Computed values

## Be2EuO7Si2 (space group Pmn21)
PBE+U results
highest spin magnetic moment among all atomic sites: 6.740 μ_B

## Ba2F2Fe2OS2 (space group I4/mmm), -2.4% uniaxial strain along [001]
PBE results
highest spin magnetic moment among all atomic sites: 3.494 μ_B

## FeH2O2, 2D slab, -0.5% biaxial strain in its plane
LDA results
highest spin magnetic moment among all atomic sites: 3.575 μ_B

## rutile manganese(II) fluoride (space group P42/mnm)
PBE+U results
remark: not the ground state
highest spin magnetic moment among all atomic sites: 4.586 μ_B
experiment: ordered moment 5 μB (rutile, for Mn)

## Ba2FeSnO6 (space group P4/mmm)
PBEsol results
highest spin magnetic moment among all atomic sites: 2.906 μ_B

## La2NiO6Ti (space group P4/mmm)
LDA results
remark: doubtful
highest spin magnetic moment among all atomic sites: 0.000 μ_B
experiment: La2NiO6Ti (P21/c): ordered moment 2.05 μB (for Ni, 1.5 K, neutron powder diffraction)

## chromium tantalate (CrTaO4) (space group I41md), +0.8% biaxial strain in the (110) plane
vdW-DF-C09 results
highest spin magnetic moment among all atomic sites: 2.676 μ_B

## AlBi2FeO6 (space group R3), -1.5% uniaxial strain along [0001]
PBEsol results
remark: not the ground state
highest spin magnetic moment among all atomic sites: 3.949 μ_B
E_strain: 1.402 meV per atom
uniaxial stress (tension positive): -2.394 GPa

## S4SnV, 2D slab
HSE06 results
highest spin magnetic moment among all atomic sites: 1.216 μ_B

## Cr2NaNbO6 (space group R3)
PBE+U results
highest spin magnetic moment among all atomic sites: 2.960 μ_B

## NiO7P2Rb2 (space group Cm)
PBE+U results
highest spin magnetic moment among all atomic sites: 1.840 μ_B

## F7Mn2Tl3 (space group I4/mmm)
PBE+U results
highest spin magnetic moment among all atomic sites: 4.660 μ_B

## F5FeTl2 (space group C2/c)
r²SCAN results
highest spin magnetic moment among all atomic sites: 4.260 μ_B

## Co2F8LaNa (space group I422)
r²SCAN results
highest spin magnetic moment among all atomic sites: 2.750 μ_B

## alpha-chromia, at 10 GPa
mBJ results
highest spin magnetic moment among all atomic sites: 2.701 μ_B
experiment: Cr2O3 (R-3c) at ambient pressure: ordered moment 2.76 μB (for Cr, extrapolated to 0 K)

## Sc5Mn2Cd4 (space group Pbam)
PBE results
highest spin magnetic moment among all atomic sites: 2.990 μ_B

## Cr2F8LiNa (space group Immm), +2.4% biaxial strain in the (100) plane
r2SCAN+rVV10 results
highest spin magnetic moment among all atomic sites: 2.374 μ_B

## C2MnO6 (space group P21/c), spins alternating (001) planes
LDA results
highest spin magnetic moment among all atomic sites: 2.498 μ_B

## FeGe2Pd2 (space group Pmma)
PBE results
highest spin magnetic moment among all atomic sites: 2.670 μ_B

## FMn2P (space group R-3m)
PBEsol results
highest spin magnetic moment among all atomic sites: 3.683 μ_B

## Ba4SrV5O15 (space group P1)
PBE+U results
highest spin magnetic moment among all atomic sites: 1.780 μ_B

## sodium manganese dioxide (NaMnO2) (space group P-1)
PBE+U results
highest spin magnetic moment among all atomic sites: 3.802 μ_B
experiment: ordered moment 2.92 μB (for Mn, neutron powder diffraction)

## CuZnSn2O6 (space group R3)
HSE06 results
highest spin magnetic moment among all atomic sites: 0.693 μ_B

## nickel fluoride (NiF2) (space group P42/mnm), on the lattice of VF2
RPBE results
highest spin magnetic moment among all atomic sites: 1.738 μ_B
experiment: unstrained NiF2 (tetragonal, P42/mnm): ordered moment 2 μB (for Ni, 23 K)

## Cr6Na6NiO14 (space group R-3)
PBE+U results
highest spin magnetic moment among all atomic sites: 2.820 μ_B

## BaBiFeO6Sr (space group F-43m)
RPBE results
remark: not the ground state
highest spin magnetic moment among all atomic sites: 2.539 μ_B

## KBa3Ru2O9 (space group P63/mmc)
r²SCAN results
highest spin magnetic moment among all atomic sites: 1.179 μ_B

## BaF12Fe4Na2 (space group Cm)
PBE+U results
highest spin magnetic moment among all atomic sites: 3.780 μ_B

## sodium chromite (NaCrO2) (space group C2/m)
PBE+U results
highest spin magnetic moment among all atomic sites: 2.487 μ_B

## Co3F14Sr4 (space group P-62m)
r²SCAN results
highest spin magnetic moment among all atomic sites: 2.740 μ_B

## tetragonal CoLa2O4 (space group I4/mmm), spins ferromagnetic
PBE results
highest spin magnetic moment among all atomic sites: 1.496 μ_B
experiment: CoLa2O4 (phase not stated): ordered moment 2.9 μB (single crystal, for Co, same in both magnetic phases, not corrected for zero-point reduction, neutron diffraction)

## Ni2Th (space group Fd-3m), on the lattice of ThIr2
PBEsol results
highest spin magnetic moment among all atomic sites: 0.000 μ_B
Poisson's ratio from the Hill-averaged bulk and shear moduli: 0.364
polycrystalline longitudinal elastic wave velocity vl: 2.911 km s⁻¹
transverse sound velocity vt of the polycrystalline aggregate: 1.347 km s⁻¹
Debye characteristic temperature from elastic data: 171.1 K